TaPt₂ [Cmcm, #63]
functional: DFT-PBEsol
average volume per atom: 15.9 Å3/atom
observed: volume = 15.90 Å³/atom (diffraction)

Y₃GaSe₂ [C2/m, #12]
functional: DFT-r2SCAN
average volume per atom: 24.7 Å3/atom

NiNbP2 [P63/mmc]
functional: DFT (LDA)
average volume per atom: 13.6 Å3/atom
observed: NiNbP2 (Pnma): volume = 13.78 Å³/atom (diffraction)

BeGa2SiN4 [I-42m]
functional: OFR2
average volume per atom: 9.9 Å3/atom

Rb₂InGaH₄ [Amm2, #38]
functional: PET-OMAD-S+D3(BJ) (machine-learned potential)
average volume per atom: 19.8 Å3/atom

Si₇C [P4̄m2, #115]
functional: DFT-PBEsol
average volume per atom: 17.3 Å3/atom

VCo₃Se₄ [P4̄3m, #215]
functional: DFT (LDA)
average volume per atom: 17.4 Å3/atom

BaCa₃Ir₂Ag₂N₂ [Fmmm, #69]
functional: DFT-HSE06
average volume per atom: 21.1 Å3/atom

Au₂CuSn [R3m, #160]
functional: DFT-HSE06
average volume per atom: 19.1 Å3/atom

In₄BSb₅ [Imm2, #44]
functional: PET-OMAD-S (machine-learned potential)
average volume per atom: 30.5 Å3/atom

Al₂Si₂O₇ [C2/m, #12]
functional: DFT-r2SCAN
average volume per atom: 9.8 Å3/atom

YFe₂Ga₂C [P4/mmm, #123], +1.5% biaxial strain in the (001) plane
functional: DFT (LDA)
average volume per atom: 13.2 Å3/atom

Si₄GeC₃ [P4̄3m, #215]
functional: DFT-PBEsol
average volume per atom: 12.6 Å3/atom

In₃Al₃Sb₂As₄ [P3m1, #156]
functional: r²SCAN+D4
average volume per atom: 27.5 Å3/atom

Pd₂PtSn [P4/mmm, #123], -4.5% biaxial strain in the (001) plane
functional: MS-B86bl
average volume per atom: 15.2 Å3/atom

PtNiAgAl₃ [P4mm, #99]
functional: DFT-r2SCAN
average volume per atom: 14.1 Å3/atom

Hg₆S₃Se₂Te [P31m, #157]
functional: DFT-PBEsol
average volume per atom: 27.9 Å3/atom

ScMo2B6 [P6/mmm]
functional: DFT-r2SCAN
average volume per atom: 8.9 Å3/atom

MnGaSn [I4mm, #107], +1% biaxial strain in the (001) plane
functional: DFT-HSE06
average volume per atom: 20.4 Å3/atom

La₃Tl₃Se₂STe₃ [Cm, #8]
functional: DFT (LDA)
average volume per atom: 31.8 Å3/atom

MgLa₂TiO₆ [R3̄, #148]
functional: DFT-r2SCAN
average volume per atom: 12.1 Å3/atom
observed: MgLa2TiO6 (P21/c): volume = 12.10 Å³/atom (diffraction)

MoTaN [P4/nmm, #129]
functional: DFT-PBEsol
average volume per atom: 12.4 Å3/atom
observed: volume = 12.34 Å³/atom (diffraction)

CsLi₂Br₃ [P4̄m2, #115]
functional: LAK
average volume per atom: 29.8 Å3/atom

Fr₂LaInI₆ [Fm3̄m, #225]
functional: PET-MAD-S 1.6 (machine-learned potential)
average volume per atom: 54.2 Å3/atom